DFT results

compound; space group; case; theory; remark; result; measured
D019 Ti₃Sn (0001) surface; -; 7.1 Å slab; PBE; -; theoretical bandgap 0.00 eV; -
Bi2Te3; R-3m; -; HSE06@PBE; -; theoretical bandgap 0.52 eV; band gap = 0.17 eV (rhombohedral tetradymite)
2H-MoSSe; -; neutral Se vacancy defect, biaxially strained by +1.5% in the (0001) plane, cell of 24 atoms; PBE+D3(BJ); -; "average displacement of first-nearest-neighbor atoms away from the defect site -0.036 Å; maximum host-atom displacement Δr_max 0.044 Å"; -
LiBiO₃ (112̄0) surface; R3̄c, #167; 10.8 Å slab; LDA; -; electron affinity χ 7.48 eV; -
Ba4Ta2O9; P63/m; -; PBEsol; -; formation energy from the elements -3.03 eV per atom; -
Mg2CdZnS4; R3m; Cl substituting for S (next to 3 Mg and 1 Zn), 1 in 16; r2SCAN; doubtful; substitution energy E_sub 1.38 eV; -
Ga₇FeSe₈; Cm, #8; long dopant–dopant distance; PBEsol; doubtful: the moment doesn't fit the electron count, so bands are partly filled on this k-mesh; theoretical ε(lowest unoccupied) − ε(highest occupied) 0.000 eV; -
ZrN (101̄0) surface; P6₃/mmc, #194; 8.2 Å slab; PET-OMAD-S (machine-learned potential); -; surface energy γ 2.14 J m⁻²; -
InGaAl2N4; I-4; (100) surface, 9.1 Å film; HSEsol; -; electron affinity χ 4.18 eV; -
ordered HgSe₀.₅Te₀.₅ (112̄0) surface; P3m1, #156; 6.9 Å slab; PBE; -; surface energy γ 0.08 J m⁻²; -
Li₂AuCd; Fm3̄m, #225; -; r2SCAN; -; a-axis lattice constant 6.324 Å; -
Ga4SbAs3; P-43m; -; PBE; -; formation energy from the elements -0.28 eV per atom; -
ordered MoSe₁.₅Te₀.₅; P3m1, #156; neutral Mo on the Se site (site 1 of 3), vs. pure elements, 24 atoms/cell; vdW-DF-C09; doubtful: it includes the strain energy of another functional's geometry; energy of formation 5.21 eV; -
ordered Ti₃In₀.₅Al₀.₅C; P4/mmm, #123; neutral Ti vacancy defect (site 3 of 3), vs. pure elements, 30 atoms/cell; LDA; doubtful: it includes the strain energy of another functional's geometry; energy of formation 3.51 eV; -
InGaO₃; Cm, #8; -; MACE-MPA-0 (machine-learned potential); -; volume per atom 12.7 Å³/atom; InGaO3 (P63/mmc): volume = 11.42 Å³/atom (diffraction)
ordered SnS₀.₂₅Se₁.₂₅Te₀.₅; P3m1, #156; Bi atom occupying a Te lattice site (site 1 of 2), doped with 16.7% bismuth; PBE+D3; -; density of electronic states g(E) within roughly 0.4 eV on either side of the Fermi level 0.277 states/eV per atom; -